Computed values

## intermetallic AuCuSn2 (P-3m1), -1.6% biaxial strain in the (10-10) plane
GGA-PBE results
unit-cell edge length c: 5.250 Å
crystal density: 9.752 g/cc
mean NN distance: 2.694 Å
minimum first-shell distance around Cu: 2.625 Å
longest center-to-vertex distance in the Cu coordination polyhedron: 2.782 Å
strain component in the direction normal to (10-10): 2.030 %
experiment: unstrained AuCuSn2 (P-3m1): a = 4.26, c = 5.269 Å (single crystal, X-ray diffraction)

## AlGa3As3Sb (P3m1), +2.4% biaxial strain in the (10-10) plane
GGA-PBEsol results
unit-cell edge length c: 13.80 Å
crystal density: 4.819 g/cc
mean NN distance: 2.505 Å
minimum first-shell distance around Ga: 2.486 Å
longest center-to-vertex distance in the Ga coordination polyhedron: 2.695 Å
strain component in the direction normal to (10-10): -1.469 %

## L10 AgAu (P4/mmm), -3% uniaxial strain along [100]
GGA-PBE results
unit-cell edge length c: 4.275 Å
crystal density: 14.31 g/cc
mean NN distance: 2.822 Å
minimum first-shell distance around Au: 2.822 Å
longest center-to-vertex distance in the Au coordination polyhedron: 2.951 Å
⟨ε_⊥⟩: 1.157 %

## Pb7S4Se3 (R-3m), -1% uniaxial strain along [11-20]
GGA-PBEsol results
unit-cell edge length c: 72.82 Å
crystal density: 8.079 g/cc
mean NN distance: 2.973 Å
minimum first-shell distance around S: 2.949 Å
longest center-to-vertex distance in the S coordination polyhedron: 2.961 Å
⟨ε_⊥⟩: 0.324 %

## intermetallic La2Pt3Pd3 (P-4m2), -2% biaxial strain in the (100) plane
DFT-LDA results
unit-cell edge length c: 8.068 Å
crystal density: 14.14 g/cc
mean NN distance: 2.858 Å
minimum first-shell distance around Pt: 2.858 Å
longest center-to-vertex distance in the Pt coordination polyhedron: 2.935 Å
strain component in the direction normal to (100): 2.458 %

## Co2BaSbAsO8 (R3)
GGA-PBE results
remark: doubtful
unit-cell edge length c: 25.17 Å

## tetragonal MoB, +2% biaxial strain in the (100) plane
r²SCAN results
unit-cell edge length c: 17.32 Å
crystal density: 8.357 g/cc
mean NN distance: 2.103 Å
minimum first-shell distance around B: 1.857 Å
longest center-to-vertex distance in the B coordination polyhedron: 1.900 Å
strain component in the direction normal to (100): -1.228 %
experiment: unstrained MoB (tetragonal, I41/amd): a = 3.11, c = 16.95 Å; unstrained MoB (α, tetragonal, I41/amd): density = 8.77 g/cm³

## Ta2Si (tantalum silicide) (I4/mcm), +2% biaxial strain in the (100) plane
DFT-LDA results
unit-cell edge length c: 5.109 Å
crystal density: 13.64 g/cc
mean NN distance: 2.592 Å
minimum first-shell distance around Si: 2.554 Å
longest center-to-vertex distance in the Si coordination polyhedron: 2.621 Å
strain component in the direction normal to (100): -1.839 %
experiment: unstrained Ta2Si (Al2Cu type, I4/mcm): density = 13.56 g/cm³; unstrained Ta2Si (Al2Cu type, tetragonal, I4/mcm): a = 6.157, c = 5.039 Å

## TaHf3N4 (tantalum hafnium nitride) (R-3m), at 1.5 GPa
r²SCAN results
remark: doubtful
unit-cell edge length c: 30.95 Å

## intermetallic Pt6Au5Zn (P-6m2), -0.8% biaxial strain in the (10-10) plane
GGA-PBEsol results
unit-cell edge length c: 27.80 Å
crystal density: 19.75 g/cc
mean NN distance: 2.721 Å
minimum first-shell distance around Pt: 2.594 Å
longest center-to-vertex distance in the Pt coordination polyhedron: 2.893 Å
strain component in the direction normal to (10-10): 0.788 %

## CdMgSSe (P3m1), +1.2% biaxial strain in the (10-10) plane
GGA-PBE results
unit-cell edge length c: 6.950 Å
crystal density: 3.857 g/cc
mean NN distance: 2.561 Å
minimum first-shell distance around Cd: 2.584 Å
longest center-to-vertex distance in the Cd coordination polyhedron: 2.650 Å
strain component in the direction normal to (10-10): -1.202 %

## GaAlP2 (gallium aluminum phosphide) (P-4m2), +0.75% uniaxial strain along [100]
GGA-PBE results
unit-cell edge length c: 5.483 Å
crystal density: 3.140 g/cc
mean NN distance: 2.385 Å
minimum first-shell distance around Ga: 2.389 Å
longest center-to-vertex distance in the Ga coordination polyhedron: 2.395 Å

## Pb2SnTiO6 (lead tin titanium oxide) (I4/m), +1% biaxial strain in the (100) plane
GGA-PBE results
unit-cell edge length c: 8.246 Å
crystal density: 8.407 g/cc
mean NN distance: 2.133 Å
minimum first-shell distance around Sn: 2.087 Å
longest center-to-vertex distance in the Sn coordination polyhedron: 2.112 Å
strain component in the direction normal to (100): -0.859 %

## InGaSe2 (indium gallium selenide) (I4/mcm), +0.8% uniaxial strain along [100]
DFT-LDA results
unit-cell edge length c: 6.202 Å
crystal density: 6.025 g/cc
mean NN distance: 2.590 Å
minimum first-shell distance around In: 3.101 Å
longest center-to-vertex distance in the In coordination polyhedron: 3.299 Å
experiment: unstrained InGaSe2 (I4/mcm): a = 8.051, c = 6.317 Å (X-ray diffraction)

## CeBaO2F2 (R3m), +1% biaxial strain in the (10-10) plane
GGA-PBE results
unit-cell edge length c: 21.07 Å
crystal density: 5.635 g/cc
mean NN distance: 2.350 Å
minimum first-shell distance around O: 2.064 Å
longest center-to-vertex distance in the O coordination polyhedron: 2.925 Å
strain component in the direction normal to (10-10): -1.180 %

## high quartz (SiO2), +3% biaxial strain in the (10-10) plane
GGA-PBEsol results
unit-cell edge length c: 5.733 Å
crystal density: 2.336 g/cc
mean NN distance: 1.628 Å
minimum first-shell distance around O: 1.625 Å
longest center-to-vertex distance in the O coordination polyhedron: 1.637 Å
strain component in the direction normal to (10-10): -3.134 %
experiment: unstrained SiO2 (β-quartz, P6222): a = 4.999, c = 5.459 Å, density = 2.53 g/cm³ (high-temperature phase)